Calculations on InGa2AlAs4 (Pmm2) with MACE-MPA-0 (machine-learned potential) yield an E_form of -0.34 eV per atom.

Calculations on Ni2CuAl (Fm-3m, no. 225) with r²SCAN+rVV10 yield an E_form of -0.36 eV per atom. In the lab, Ni2CuAl (alloy, Pm-3m) shows a formation enthalpy of -0.4032 eV/atom (high-temperature direct reaction calorimetry).